Calculated properties

Formula	Symmetry	Case	experiment	Method	Calculated band gap [eV]
alpha-cristobalite O<sub>2</sub>Si	P4<sub>1</sub>2<sub>1</sub>2, #92	-	O2Si (amorphous, fused silica): band gap = 9.0 eV (298 K)	HSE06@PBE	7.41
PtNi2	Immm	(001) surface, 3.9 Å film	-	PBEsol	0.00
LaRhSi<sub>3</sub>	I4mm, #107	(1 0 0) surface plane, slab thickness = 4.3 Å	bulk LaRhSi3 (I4mm): band gap = 0 eV (a metal, no gap)	PBE	0.00
CSi	P-6m2, #187	(11-20) surface plane, slab thickness = 7.7 Å	bulk CSi (phase not stated): band gap = 2.3 eV (298 K, one of two polymorphs)	HSE03	1.31
SiTi	-	slab cut parallel to the (100) plane, approx. thickness 7 Å, Nb instead of the outermost Ti	-	optB86b-vdW	0.00
C<sub>3</sub>Nb<sub>2</sub>Ta	Immm, #71	(0 0 1) surface plane, slab thickness = 4.8 Å	-	vdW-DF-cx	0.00
MoAsBr	R3m	-	-	HSE06@PBE	0.90
Al<sub>4</sub>O<sub>8</sub>Si	C2/m, #12	(0 0 1) surface plane, slab thickness = 14.8 Å	bulk Al4O8Si (mullite, Pbam): band gap = 7.7 eV (single crystal, electron energy loss)	RPBE	2.70
CN<sub>5</sub>Ti<sub>6</sub>	C2/m, #12	(1 0 0) surface plane, slab thickness = 13.6 Å	-	PBE	0.00
α-Ta	-	(1 1 0) surface plane, slab thickness = 21.1 Å	bulk Ta (Im-3m): band gap = 0 eV (a metal, no gap)	PBE	0.00
In2SeS	Pm	sheet, 1 layer	-	HSE06	2.59
Ta<sub>2</sub>V	Fmmm, #69	-	-	LDA	0.00
O<sub>4</sub>SiSn	Cmmm, #65	(0 1 0) surface plane, slab thickness = 6.4 Å	-	HSE06	3.24
CaH<sub>2</sub>O<sub>2</sub>	P-3m1, #164	2D form, 2L	-	GLLB-SC	8.78
CdMgO<sub>6</sub>SnTi	R3, #146	-	-	r2SCAN	3.18
AlInN<sub>8</sub>Sc<sub>6</sub>	P2/m, #10	-	-	PBE	0.57